Compound; Space group; Case; Theory; Remark; Result; observed
Cd2SSe; R3m, #160; +2% biaxial strain in the (0001) plane; PBE+D3(BJ); -; "strain energy 5.607 meV/atom; average in-plane stress (tensile positive) 1.678 GPa"; -
BaS; F-43m; -; PET-OMAD-S (machine-learned potential); -; relative energy (rocksalt phase = 0) 283.3 meV/atom; -
GeBi4Te7; P-3m1, #164; +1% biaxial strain in the (0001) plane; vdW-DF-cx; -; computed smallest valence-to-conduction band gap at the same k-point 0.382 eV; unstrained GeBi4Te7 (layered, alternating Bi2Te3 quintuple and GeBi2Te4 septuple layers, PbBi4Te7 type, P-3m1): band gap = 0.17 eV (single crystal, 23 K, ARPES)
HfNbTi2Si4; Pmmm, #47; -; PET-OMat-S (machine-learned potential); without LO-TO splitting; top zone-centre optical mode 376 1/cm; -
HfZrS4; P-3m1, #164; at 4 GPa; PBE+D3(BJ); -; "cell length a 3.555 Å; c 10.93 Å; ρ_calc 5.522 g/cm³; mean nearest-neighbour distance 2.524 Å; minimum first-shell distance around S 2.517 Å; distance from S to its farthest first-shell neighbor 2.531 Å"; -
KNaVF6; F-43m; -; hybrid DFT (HSE06); -; magnetic moment per atom 0.11 μB/atom; -
WNb2Mo3Co7; R3m, #160; +0.75% biaxial strain in the (11-20) plane; DFT (PBEsol); -; "density of states N(E) averaged over approximately E_F ± 0.4 eV 1.192 states/eV per atom; electron spin polarization in an energy window around E_F -6.17 %; largest on-site spin moment 0.998 μB; strain energy 2.361 meV/atom; average in-plane stress (tensile positive) 3.911 GPa"; -
HfTiN2; P4/mmm, #123; +1.6% uniaxial strain along [110]; PET-OMat-S (machine-learned potential); -; volume per atom 10.9 Å3/atom; -
Ta4RuN5; P-6m2, #187; -; DFT (r2SCAN); -; volume per atom 10.8 Å3/atom; -
Cd2Sn2S3Te; Pmmm; at 1 GPa; DFT (PBE); -; volume per atom 24.4 Å3/atom; -
copper; -; -; RPBE; -; "density of states N(E) averaged over approximately E_F ± 0.2 eV 0.300 states/eV per atom; avg. Fermi velocity v_F 11.16 10⁵ m/s; C11 144.9 GPa; C12 106.6 GPa; C44 74.97 GPa"; C11 = 168.4 GPa (single crystal, 300 K, adiabatic), C12 = 121.4 GPa (A1, single crystal, 298 K, adiabatic), C44 = 75.3 GPa (fcc)
Sc2In2SeS3Te2; -; sheet; RPBE; doubtful; E_vac − E_CBM 5.02 eV; -